Calculated properties

Within r²SCAN, RuNiSi4 in P4/mmm, No. 123 is found to have a product of resistivity and electron mean free path in the ab plane of 11.20 10⁻¹⁶ Ω m², a bulk resistivity × MFP, c direction of 18.34 10⁻¹⁶ Ω m², a VRH Poisson's ratio of 0.360, an aggregate compressional wave velocity V_P of 6.651 km/s, a S-wave velocity of the polycrystalline material of 3.107 km/s and a Debye characteristic temperature from elastic data of 433.6 K. BeZnS2 in P3m1, No. 156 was studied in HSE06@PBE, where its theoretical band gap E_g equals 4.23 eV. Within PBEsol, rock salt CaTe in Fm-3m, No. 225 ((001) biaxial strain, ε = -1%) is found to have a theoretical direct gap E_g,dir of 2.387 eV. Nb3Ir in Pm-3n, No. 223 was studied in r²SCAN, where its intrinsic resistivity at 300 K equals 29.9 μΩ·cm. L10 TiAl ((001) biaxial strain, ε = -1.5%) was studied in r²SCAN, where its D(E) averaged from about 0.2 eV below to about 0.2 eV above E_F equals 0.775 states/eV per atom, its mean carrier speed at the Fermi energy equals 4.210 10⁵ m/s, its ħω_p (directional average) equals 5.129 eV, its in-plane Drude plasma frequency equals 5.361 eV, its Drude plasma frequency for light polarized along c equals 4.630 eV and its ρ_0λ averaged over transport directions equals 8.874 10⁻¹⁶ Ω m². Within PBEsol, Cd3SnSe4 in P4/mmm, No. 123 is found to have an atomic volume of 23.3 Å3/atom. Within PET-OMAD-S (machine-learned potential), Cu3Au-type HfIr3 is found to have a lowest optical phonon frequency at Γ (imaginary shown as negative) of 131.0 cm⁻¹. Within MACE-MPA-0 (machine-learned potential), LaAl2Ge2 in P-3m1, No. 164 (under uniaxial strain of +2% in the [0001] direction) is found to have a strain energy of 1.430 meV/atom and a longitudinal stress in uniaxial tension (+) or compression (−) of 0.952 GPa. Zr2Ni in I4/mcm, No. 140 was studied in PBEsol, where its atomic volume equals 17.7 Å3/atom. In experiments on it, the volume is 18.32 Å³/atom (diffraction). Cu in Fm-3m was studied in LDA, where its D(E) averaged from about 0.2 eV below to about 0.2 eV above E_F equals 0.276 states/eV per atom, its mean carrier speed at the Fermi energy equals 11.57 10⁵ m/s, its VRH shear modulus G equals 70.52 GPa, its Young's modulus (Voigt–Reuss–Hill average) equals 189.4 GPa, its elastic stiffness coefficient c11 equals 248.5 GPa and its elastic stiffness coefficient c12 equals 176.7 GPa. When it is measured, the shear modulus is 44 GPa (approximate value), the Young's modulus is 124 GPa (wire), the C11 is 168.4 GPa (single crystal, 300 K, adiabatic) and the C12 is 122 GPa (cubic, 298 K). Within PBE, antifluorite Li2Se (at a pressure of 1.5 GPa) is found to have an electron effective mass of 0.37 mₑ. Within r²SCAN, Ru2Al3 in I4/mmm, No. 139 is found to have an atomic volume of 13.5 Å3/atom. Within PBE, Na7LiO4 in P-43m is found to have an atomic volume of 13.9 Å3/atom. wurtzite CdS in P63mc was studied in GW (G₀W₀@PBE), where its theoretical direct gap E_g,dir equals 2.055 eV. Experiment gives it a band gap of 2.42 eV (hexagonal). HfZrGeSi in P4/mmm, No. 123 was studied in r²SCAN, where its formation enthalpy equals -0.72 eV atom⁻¹. Within AM05, YSe in Fm-3m, No. 225 (keeping the YS lattice) is found to have a D(E) averaged from about 0.2 eV below to about 0.2 eV above E_F of 0.407 states/eV per atom and a mean carrier speed at the Fermi energy of 9.960 10⁵ m/s. Ta2NbCN2 in P3m1, No. 156 was studied in r²SCAN, where its formation enthalpy equals -1.01 eV atom⁻¹. ordered Sn0.25Si0.75 in P3m1, No. 156 ((0001) biaxial strain, ε = -2.4%) was studied in vdW-DF-cx, where its atomic volume equals 23.0 Å3/atom. PtRh in R-3m was studied in revPBE, where its atomic volume equals 15.0 Å3/atom. Within PET-OMat-S+D3(BJ) (machine-learned potential), CdCl2-type CdBr2 (under uniaxial strain of +3% in the [11-20] direction) is found to have a strain energy of 2.875 meV/atom and a longitudinal stress in uniaxial tension (+) or compression (−) of 1.022 GPa. Within r²SCAN, fluorite-type PtGa2 in Fm-3m, No. 225 (+2.25% shear deformation between [110] and [001]) (remark: without LO-TO splitting) is found to have a highest Γ-point phonon frequency of 168 cm⁻¹. ordered Zn0.75Cd0.25Se in P-43m, No. 215 was studied in PET-OMAD-S (machine-learned potential), where its bulk modulus K equals 59 GPa. Within r2SCAN+D4, ordered K1.25Na0.75S in P-43m, No. 215 (remark: doubtful: it includes the strain energy of another functional's geometry) is found to have a formation enthalpy of -1.23 eV atom⁻¹. Within GLLB-SC, rock-salt SrO in Fm-3m (+1% biaxial strain in the (111) plane) is found to have a theoretical band gap E_g of 6.92 eV. In experiments on unstrained SrO (Fm-3m), the band gap is 5.77 eV.